Calculated properties

Formula	Symmetry	Case	Functional	Remark	Volume [Å³ per atom]	experiment
Pd₃PtSi₈	Pm3̄m, No. 221	-	DFT (r2SCAN)	-	16.0	-
Ca4AsP11	P1	-2% biaxial strain in the (100) plane	DFT (r2SCAN)	-	21.8	-
WC-type MoP	-	-	OFR2	-	14.3	volume 14.35 Å³/atom (diffraction)
Ag₂Rh₅	I4/mmm, No. 139	-	DFT (r2SCAN)	-	14.7	-
SrCaY₂Au₄Zn₄	C2/m, No. 12	-1.2% (001) biaxial strain	MACE-MPA-0 (machine-learned potential)	-	22.6	-
RbCsY₂Se₄	P6̄m2, No. 187	-	PET-OMAD-S (machine-learned potential)	-	30.3	-
NaGaO₂	I4̄2d, No. 122	-2% (100) biaxial strain	PET-OMat-S (machine-learned potential)	-	13.2	unstrained NaGaO2 (Pna21): volume 13.12 Å³/atom (diffraction)
In₅Ga₂Sb₃As₄	R3m, No. 160	-	DFT-PBEsol	-	29.3	-
Mg₂HfTiN₄	P2/m, No. 10	uniaxial strain ∥ [001]: +1%	DFT-PBEsol	-	10.5	-
Sn₃GeO₈	C2/m, No. 12	-	DFT (r2SCAN)	-	11.4	-
Sr2CdBiSb	Cmc21	-	DFT (r2SCAN)	-	34.8	-
Ca₄SeSF₄	Cmmm, No. 65	-	hybrid DFT (HSE06)	-	17.2	-
NaZnSb	F4̄3m, No. 216	-	DFT (r2SCAN)	-	24.7	NaZnSb (P4/nmm): volume 24.61 Å³/atom (diffraction)
Al₂S₃	Imm2, No. 44	-	DFT (LDA)	-	20.5	-
AlBNP	Pmm2, No. 25	uniaxial strain ∥ [001]: -1.2%	PET-MAD-S 1.6 (machine-learned potential)	doubtful: it relaxed to a cell whose proportions differ from the given one's by over 8%	11.3	-
InAl₅As₆	P3m1, No. 156	-	DFT (r2SCAN)	-	23.8	-